First-principles data

GaIn4P4Sb in Imm2, no. 44; r2SCAN; a-axis length 4.193 Å; length of lattice vector b 4.195 Å; lattice parameter c 29.76 Å; density 4.914 g/cm^3; average nearest-neighbor distance 2.543 Å
CaGeTe2 in R-3m, no. 166; HSE06; a-axis length 4.360 Å; lattice parameter c 21.64 Å; density 5.144 g/cm^3; average nearest-neighbor distance 3.061 Å
Ga3Al3Zn2Fe in P-62m, no. 189; PBEsol; a-axis length 7.085 Å; lattice parameter c 3.119 Å; density 5.839 g/cm^3; average nearest-neighbor distance 2.537 Å
ScCu4P2 in P42/mnm; r2SCAN; a-axis length 7.088 Å; lattice parameter c 3.701 Å; density 6.449 g/cm^3; average nearest-neighbor distance 2.346 Å
β-acetonitrile (methyl cyanide), uniaxial strain ∥ [010]: +3%; HSE06+D3 (remark: doubtful: two programs disagree under rVV10); a-axis length 5.942 Å; vs experiment: C2H3N (Cmc21): a = 6.187, b = 5.282, c = 7.887 Å (206 K, diffraction, on the paper's own axes)
NiCo4Si5 in P4/m, no. 83; PBEsol; a-axis length 6.300 Å; lattice parameter c 2.653 Å; density 6.857 g/cm^3; average nearest-neighbor distance 2.346 Å
Zn3Al4Ga in R-3m; r2SCAN; a-axis length 5.717 Å; lattice parameter c 13.19 Å; density 4.986 g/cm^3; average nearest-neighbor distance 2.749 Å; shortest bond length from Zn to its first coordination sphere 2.749 Å; longest Zn bond length in the first coordination shell 2.859 Å
Ni2Ge3Si in Aem2, no. 39, 4.5 GPa; r2SCAN; a-axis length 5.603 Å; length of lattice vector b 10.62 Å; lattice parameter c 5.599 Å; density 7.246 g/cm^3; average nearest-neighbor distance 2.414 Å; shortest bond length from Ge to its first coordination sphere 2.414 Å
cubic lanthanum titanium trioxide; PBEsol; a-axis length 3.907 Å; density 6.538 g/cm^3; average nearest-neighbor distance 2.115 Å; vs experiment: a = 3.92 Å (diffraction)
Sr5CaCd4 in P4/mmm, +1% biaxial strain in the (001) plane; r2SCAN; a-axis length 4.094 Å; lattice parameter c 21.81 Å; density 4.216 g/cm^3; average nearest-neighbor distance 3.553 Å; shortest bond length from Ca to its first coordination sphere 4.094 Å; longest Ca bond length in the first coordination shell 4.151 Å
Y5Ge3 in P6_3/mcm, no. 193, 1.5 GPa; r2SCAN; a-axis length 8.448 Å; lattice parameter c 6.381 Å; density 5.577 g/cm^3; average nearest-neighbor distance 2.940 Å; shortest bond length from Ge to its first coordination sphere 2.903 Å; longest Ge bond length in the first coordination shell 3.666 Å; vs experiment: Y5Ge3 (D8_8, P63/mcm) at ambient pressure: a = 8.49, c = 6.36 Å; Y5Ge3 (Mn5Si3 type, P63/mcm) at ambient pressure: density 5.57 g/cm³ (X-ray diffraction)
Cu2CrGeSe4 in I-42m, +1.5% biaxial strain in the (001) plane; PBEsol; a-axis length 5.734 Å; lattice parameter c 10.59 Å; density 5.412 g/cm^3; average nearest-neighbor distance 2.407 Å; shortest bond length from Se to its first coordination sphere 2.391 Å; longest Se bond length in the first coordination shell 2.476 Å
KCsTeSe in P3m1, no. 156, uniaxial strain ∥ [11-20]: +1.2%; HSE06; a-axis length 5.582 Å; lattice parameter c 6.686 Å; density 3.456 g/cm^3; average nearest-neighbor distance 3.087 Å; shortest bond length from Te to its first coordination sphere 2.588 Å; longest Te bond length in the first coordination shell 2.588 Å
cinnabar (HgS) in P3221, +1.5% biaxial strain in the (11-20) plane; HSE06+D3 (remark: doubtful: two programs disagree under rev-vdW-DF2); a-axis length 4.321 Å; vs experiment: unstrained HgS (α, cinnabar, P3121): a = 4.149, c = 9.495 Å
Bi2OS2 in P4/nmm, no. 129, -0.75% (001) biaxial strain; HSE06+D3; a-axis length 3.900 Å; lattice parameter c 14.05 Å; density 7.739 g/cm^3; average nearest-neighbor distance 2.482 Å; shortest bond length from O to its first coordination sphere 2.320 Å; longest O bond length in the first coordination shell 2.320 Å; vs experiment: unstrained Bi2OS2 (tetragonal layered, CeOBiS2 type, P4/nmm): a = 3.961, c = 13.802 Å (300 K, synchrotron powder XRD)
SnAuSb in F-43m, no. 216; r2SCAN; a-axis length 6.787 Å; density 9.293 g/cm^3; average nearest-neighbor distance 2.939 Å
Ga4NAs3 in Cm, no. 8, 5 GPa; r2SCAN; a-axis length 12.39 Å; length of lattice vector b 3.750 Å; lattice parameter c 6.492 Å; density 5.801 g/cm^3; average nearest-neighbor distance 2.175 Å; shortest bond length from As to its first coordination sphere 2.330 Å
C7H9NO2Se in P1, no. 1, uniaxial strain ∥ [001]: -1.2%; HSE06+D3; a-axis length 5.184 Å; length of lattice vector b 8.298 Å; lattice parameter c 9.772 Å; density 1.828 g/cm^3; average nearest-neighbor distance 1.186 Å; shortest bond length from N to its first coordination sphere 1.022 Å
NiPt4Co2Fe in P2/m, no. 10, -1% (100) biaxial strain; PBEsol; a-axis length 4.561 Å; length of lattice vector b 2.644 Å; lattice parameter c 8.714 Å; density 16.31 g/cm^3; average nearest-neighbor distance 2.611 Å; shortest bond length from Ni to its first coordination sphere 2.618 Å
Ag2SrGeS4 in Pmn2_1, no. 31, +1.5% (100) biaxial strain; HSE06; a-axis length 8.994 Å; length of lattice vector b 6.754 Å; lattice parameter c 6.591 Å; density 4.183 g/cm^3; average nearest-neighbor distance 2.386 Å; shortest bond length from S to its first coordination sphere 2.203 Å; vs experiment: unstrained Ag2SrGeS4 (tetragonal, I-42m): density 4.688 g/cm³ (calculated from X-ray cell)
Pb5Se4Te in P3m1; PBEsol; a-axis length 5.209 Å; lattice parameter c 30.95 Å; density 6.756 g/cm^3; average nearest-neighbor distance 3.007 Å
Y6AsBi3Sb2 in C2, no. 5; r2SCAN; a-axis length 7.604 Å; length of lattice vector b 13.14 Å; lattice parameter c 7.596 Å; density 6.860 g/cm^3; average nearest-neighbor distance 3.035 Å; lattice angle β of the conventional cell 109.4 deg
Ni4Pt3Co in Imm2, no. 44, +2% (100) biaxial strain; PBEsol; a-axis length 3.496 Å; length of lattice vector b 3.783 Å; lattice parameter c 15.07 Å; density 14.65 g/cm^3; average nearest-neighbor distance 2.520 Å; shortest bond length from Pt to its first coordination sphere 2.534 Å
Bi2GaZr3Hf3 in P-62m, no. 189, +3% (11-20) biaxial strain; r2SCAN; a-axis length 7.755 Å; lattice parameter c 4.107 Å; density 10.34 g/cm^3; average nearest-neighbor distance 2.867 Å; shortest bond length from Hf to its first coordination sphere 2.711 Å; longest Hf bond length in the first coordination shell 3.602 Å